Calculated properties

According to PET-MAD-S 1.6 (machine-learned potential), SnZnSeTe (P4/mmm, no. 123) (remark: without LO-TO splitting) has a highest-frequency Γ mode without LO–TO splitting of 113 1/cm.
At the DFT (PBEsol) level, cubic barium titanate (optimized at 4 GPa from an initial I4/mcm cell) shows a K_0 of 198 GPa. Experiment gives BaTiO3 (cubic perovskite, Pm-3m) at ambient pressure a bulk modulus of 200 GPa.
At the PET-OMAD-S (machine-learned potential) level, YPb2TaO6 (Amm2) (remark: without LO-TO splitting) shows a highest-frequency Γ mode without LO–TO splitting of 767 1/cm.
At the optB88-vdW level, lithium beryllium silicate (Pc, no. 7) (+2.25% uniaxial strain parallel to [010]) shows a volume per atom of 9.2 Å3/atom. When unstrained Li2BeSiO4 (Pc) is measured, the volume is 8.88 Å³/atom (diffraction).
At the PET-OMat-S (machine-learned potential) level, spinel zinc aluminum selenide shows a volume per atom of 21.8 Å3/atom. In experiments on ZnAl2Se4 (I-4), the volume is 23.58 Å³/atom (diffraction).
According to DFT (PBE), Ti2NbN3 (Immm, no. 71) (-1% isotropic strain within the (100) plane) (remark: doubtful: the cell may not be fully relaxed) has an average nearest-neighbour interatomic distance of 2.120 Å, a minimum distance from N to its nearest neighbors of 2.113 Å and a first-shell N bond distance (max.) of 2.197 Å.
According to DFT (PBEsol), ZrO2 (Pca21) has a K_0 of 209 GPa. Experimentally, ZrO2 (ZrO2 type, 7-coordinated, P21/c) has a bulk modulus of 210 GPa.
At the DFT (PBEsol) level, Hf3ZrO8 (P-42m) (-3.6% biaxial strain in the (001) plane) shows a computed VBM–CBM gap of 4.35 eV.
At the DFT (PBEsol) level, ordered Zr0.5Ti0.5O2 (Pmma, no. 51) (-4.5% isotropic strain within the (001) plane) shows a minimum optical phonon frequency ω_min at the Γ point (imaginary modes negative) of -139.4 1/cm, a direction-averaged optical dielectric constant of 5.428 and a long-wavelength refractive index n_∞ averaged over polarisation directions of 2.330. In the lab, Zr0.5Ti0.5O2 (Pbcn) shows a refractive index of 2.2 (film, at 500 nm).
At the revTPSS level, SbBP2 (P-3m1, no. 164) shows a DOS near E_F (about ±0.2 eV) of 0.276 states/eV per atom.
At the HSE06 hybrid DFT level, Janus SnSSe (P3m1, no. 156) shows a computed VBM–CBM gap of 1.50 eV. Measurements on SnSSe (alloy, P-3m1) find a band gap of 1.59 eV (nanostructure, diffuse reflectance).
According to DFT (PBE), VSiC2 (P3m1, no. 156) has a K_0 of 205 GPa.
According to r2SCAN meta-GGA, Na2Li3NiF8 (C2/m, no. 12) has a total magnetic moment per atom of 0.07 μ_B/atom.
According to HSE06@PBE, Mg4TeO7 (F-43m, no. 216) (under biaxial strain of -3.6% in the (001) plane, other dimensions fixed) has a computed minimum direct band gap of 2.882 eV.
At the PET-OMAD-S+D3(BJ) (machine-learned potential) level, CuAu-ordered GaP0.5As0.5 shows a volume per atom of 20.7 Å3/atom.
According to DFT (PBEsol), Sn2Ge3Se2Te3 (Cm, no. 8) (-3% isotropic strain within the (001) plane) has a first-shell Sn bond distance (max.) of 3.180 Å.
According to DFT (PBE), 6H-silicon carbide has a unit-cell edge length a of 3.095 Å, a unit-cell edge length c of 15.19 Å, a mass per unit volume of 3.171 g/cc and an average nearest-neighbour interatomic distance of 1.895 Å. Measurements on it find a = 3.082, c = 15.118 Å (6H, 298 K) and a density of 3.21 g/cm³ (6H).
At the DFT (PBE) level, ε-iron monosilicide shows a volume per atom of 11.1 Å3/atom.
According to DFT (PBEsol), β-gallium oxide (remark: without LO-TO splitting) has a highest-frequency Γ mode without LO–TO splitting of 733 1/cm. Experimentally, it has a highest zone-centre phonon of 766.7 cm⁻¹ (monoclinic beta, single crystal, 300 K, Raman scattering).
According to MEAM (force field), PtNi5 (P2/m) has a shear modulus (VRH average) of 81.96 GPa and a Hill Young's modulus E_H of 216.3 GPa.
According to GFN1-xTB (tight binding), HfGeSi4N8 (R3m, no. 160) (-1% isotropic strain within the (10-10) plane) has a volume per atom of 9.5 Å3/atom.
According to DFT (PBE), TiSiC2 (P3m1) (+2% biaxial strain in the (0001) plane) has a strain energy per atom of 8.512 meV atom⁻¹ and a ⟨σ_∥⟩ (tension positive) of 5.703 GPa.
According to SevenNet-l3i5 (machine-learned potential), Cd4TeSeS2 (Cm, no. 8) has a volume per atom of 29.5 Å3/atom.
According to PBEsol+D3(BJ), BiSbSTe2 (R3m, no. 160) has a computed VBM–CBM gap of 0.00 eV.
At the DFT (PBE) level, antiperovskite Sc3InN (Pm-3m) (-4.5% biaxial strain in the (001) plane) shows a computed VBM–CBM gap of 0.00 eV.
At the DFT-LDA level, ZnSnO2 (P4mm, no. 99) shows a minimum optical phonon frequency ω_min at the Γ point (imaginary modes negative) of 153.9 1/cm.
According to DFT (PBEsol), Rb2ClI (R-3m) (remark: without LO-TO splitting) has a highest-frequency Γ mode without LO–TO splitting of 112 1/cm.
At the SevenNet-0 (machine-learned potential) level, RbNaH2O2 (Pm, no. 6) shows a formation energy from the elements of -1.31 eV per atom.
According to HSE06@PBE, HfZr3O8 (P-4m2) (+3.6% uniaxial strain along [001]) has a computed VBM–CBM gap of 6.25 eV.
According to DFT (PBE), monoclinic barium bismuthate (C2/m, no. 12) has a computed minimum direct band gap of 1.047 eV.
At the DFT (PBEsol) level, Sn2ZrTiO6 (P4/mmm, no. 123) shows a minimum optical phonon frequency ω_min at the Γ point (imaginary modes negative) of -216.8 1/cm.
According to DFT (PBE), α-gallium phosphate has a static dielectric constant κ of 5.8. Experimentally, it has a static permittivity of 6.2 (single crystal, in the basal plane, 293 K, dielectric measurement at 50 kHz).